Computed values

MnAg5 (Cmmm) by r2SCAN+rVV10 → net spin moment 0.75 μ_B/atom
PbTaNO2 (P4/mmm) by HSEsol → calculated minimum direct band gap 1.201 eV
C26H26S2 (P-1), at 4 GPa by SevenNet-0+D3(BJ) (machine-learned potential) (remark: without LO-TO splitting) → maximum zone-center phonon frequency (no LO-TO splitting) 3287 cm^-1
C14H8S6 (P2_1/c), at 3 GPa by rVV10 → average volume per atom 11.2 Å3/atom; vs experimental value: C14H8S6 (P21/c) at ambient pressure: volume 13.42 Å³/atom (298 K, diffraction)
W2C (P-31m), -1% biaxial strain in the (11-20) plane by r2SCAN meta-GGA → average volume per atom 12.4 Å3/atom
Ce3FeIn (Pm-3m) by r2SCAN meta-GGA (remark: without LO-TO splitting) → maximum zone-center phonon frequency (no LO-TO splitting) 118 cm^-1
CaYSeS (R3m) by r2SCAN meta-GGA → lattice constant a 4.015 angstrom, cell parameter along the c axis 20.04 angstrom, volumetric mass density 4.274 g/cm³, mean nearest-neighbour (NN) spacing 2.823 angstrom
Ti5Mo4Ru (P4/mmm) by HSE06 hybrid DFT → average volume per atom 15.2 Å3/atom